PBEsol+D3(BJ) run on Ag6Cl8Mg (I4/mmm, tetragonal), Se_Cl (6-fold site), 1/16 substitution (remark: doubtful: it includes the strain energy of another functional's geometry) finished: substitution energy = 1.28 eV
LDA run on MoCrS2Se2 (P3m1) (remark: doubtful: it includes the strain energy of another functional's geometry) finished: ΔEf = -0.78 eV per atom
PET-MAD-S 1.6 (machine-learned potential) run on As2In4NSb (Pm, monoclinic) finished: shear modulus (VRH average) = 26.38 GPa, E_Hill = 69.23 GPa, maximum zone-centre vibrational frequency of the computational cell = 474.3 cm^-1
PET-OMat-S (machine-learned potential) run on rock-salt BrLi finished: mean atomic volume = 20.9 A^3/atom [experiment: volume 20.81 Å³/atom (diffraction)]
PBE+D3(BJ) run on Hf2ZrSe6 (P-31m), sheet, 4 layers finished: E_vac − E_VBM = 5.44 eV
GGA-PBE run on monoclinic InGaO3 (C2/m), (100) surface, 19.4 Å film finished: electron affinity = 5.03 eV
GGA-PBE run on rock-salt PbSe (Fm-3m, cubic), (001) surface, 15.3 Å thin film finished: calculated minimum direct band gap = 0.658 eV [experiment: bulk PbSe (rocksalt, Fm-3m): smallest direct gap 0.29 eV (300 K, direct)]
LDA run on Hg2SeTe2Zn (Imm2, orthorhombic), (100) surface, 8.8 Å thin film finished: calculated electronic band gap = 0.91 eV